First-principles data

[optPBE-vdW] B1 zirconium mononitride, +6.75% shear strain between [001] and [110]: computed band-gap energy = 0.0 eV [experimental value: unstrained ZrN (Fm-3m): band gap = 0 eV (a metal, no gap)]
[DFT (PBEsol)] tetragonal CaCdGe [P4/nmm, #129], on the lattice of CaMgGe (remark: without LO-TO splitting): highest phonon wavenumber at q = 0 (without LO–TO splitting) = 185 cm^-1
[DFT (r2SCAN)] tetragonal ordered In0.25Ga0.75As [I-42m, #121], at 1.5 GPa: average volume per atom = 24 Å³/atom
[hybrid DFT (HSE06)] triclinic manganese(II) tungstate (MnWO4) [P-1, #2] (remark: not the ground state): computed band-gap energy = 3.1 eV
[rVV10] HfSeTe [P3m1]: average volume per atom = 28 Å³/atom
[DFT (PBEsol)] Li2ZnSiS4 [Pmn21]: Debye temperature (elastic) = 343.4 K
[r²SCAN-L] trigonal LiSe2Zr [P-3m1, #164]: D(E) averaged from about 0.2 eV below to about 0.2 eV above E_F = 0.425 states/eV per atom, mean Fermi speed = 4.912 10⁵ m/s
[DFT (PBEsol)] trigonal CO2Ti6 [P-31m, #162] (remark: without LO-TO splitting): highest phonon wavenumber at q = 0 (without LO–TO splitting) = 649 cm^-1